| Crystal | Symmetry | Case | Functional | Remark | Result | experiment |
|---|---|---|---|---|---|---|
| ThNCl | P4/nmm | - | r2SCAN | without LO-TO splitting | top optical phonon 571 cm⁻¹ | - |
| KTi3O5N | Cmcm | - | r2SCAN | - | electronic permittivity 4.91 | - |
| LiMg2In2 | Cmcm | wavelength: 300, thickness: 10 | PBEsol | - | least plasma energy over polarisations 4.13 eV; ratio of the second-greatest to the greatest of the three principal plasma energies 0.88; reflectance at 300 nm 83 %; plasmonic quality −ε1/ε2 at 300 nm 3.39; lightness L* 93; redness a* 0.00 | - |
| Rh3Te4 | C2/m | element: Te | r2SCAN+rVV10, harmonic | - | lowest optical phonon at Γ (negative if imaginary) by r2SCAN 62 cm⁻¹; highest phonon at Γ without the LO shift by r2SCAN 254 cm⁻¹; lowest phonon among the waves that double the cell (negative if imaginary) by r2SCAN 38 cm⁻¹; most imaginary phonon (negative, or 0 if there is none) by r2SCAN 0 cm⁻¹; top of the phonon spectrum by r2SCAN 258 cm⁻¹; mean phonon frequency by r2SCAN 155 cm⁻¹ | - |
| NaAsTe2 | R-3m | temperature: 600, carriers: holes, doping: 19 | derived from strained cells' stresses (r2SCAN+rVV10) | - | speed of longitudinal sound 3.6 km/s | - |
| CsHfIO6 | P4122 | - | r2SCAN+rVV10 | - | volume 15.8 Å³ per atom | - |
| Ba5Zr2O9 | P2/c | - | r2SCAN | - | density 5.95 g/cm³; energy above competing phases 24 meV/atom; cohesive energy 6.22 eV/atom | - |
| In3NbMoS4 | P3m1 | - | vdW-DF3-opt2 | - | net moment 0.00 μB per atom | - |
| AuGaTe2 | I-42d | - | r2SCAN with spin-orbit coupling | - | inversion energy by r2SCAN (negative if inverted) -0.36 eV | - |
| LiRu2Sb | Fm-3m | - | r2SCAN | - | calculated band gap 0.00 eV | - |
| Ba2Zn2As2O | P-6m2 | - | r2SCAN | - | calculated Kane energy of the transition across the least direct gap 0.72 eV; calculated height of the onset of absorption above the band gap 0.35 eV | - |
| CsAuZn2 | R-3m | - | LDA | - | density 7.17 g/cm³; states at Fermi level 0.35 per eV per atom | - |
| NaB2P2 | P-3m1 | - | r2SCAN, from the optical spectrum | - | plasma energy of the free electrons 3.16 eV | - |
| MgIr6 | R-3 | - | r2SCAN | - | net moment 0.00 μB per atom | - |
| Ba2BiTaO6 | C2/m | - | HSE06 | - | calculated least direct gap 3.59 eV; density 8.05 g/cm³; energy above competing phases 24 meV/atom | Ba2BiTaO6 (R-3): band gap 3.2 eV (film, 40 nm, optical absorption) |
| MgThS3 | Cmcm | - | HSE06 | - | net moment 0.00 μB per atom | - |